## t-SnBaF4, under biaxial strain of -1.6% in the (001) plane
PBE+D3(BJ) results
effective mass of electrons: 0.64 m_e

## CuCs2AsBr6 [Fm-3m]
SevenNet-0 (machine-learned potential) results
V/N: 32 A^3/atom

## La5Si3 [I4/mcm]
PET-OMat-S (machine-learned potential) results
formation enthalpy: -0.6 eV per atom

## ordered Ga1.5Al0.5O3 [R3], under biaxial strain of -3% in the (0001) plane
GGA-PBE results
effective mass of electrons: 0.28 m_e

## α-Zr
GGA-PBEsol results
V/N: 22 A^3/atom
lab value: volume 23.28 Å³/atom (diffraction)

## ordered GeS0.25Se0.75 [Pm]
rev-vdW-DF2 results
mass density: 5.061 g cm⁻³
mean nearest-neighbour distance: 2.541 Å
lattice constant a: 4.373 Å
length of lattice vector b: 3.842 Å
c-axis length: 10.93 Å
lattice parameter β (conventional cell): 90.33 deg

## Li2CuBi [Fm-3m]
GGA-PBEsol results
remark: without LO-TO splitting
maximum zone-center phonon frequency (no LO-TO splitting): 333 1/cm

## cubic perovskite KMgF3 [Pm-3m], +2.4% biaxial strain in the (001) plane
GW (G₀W₀@PBE) results
calculated direct gap Eg,dir: 11.13 eV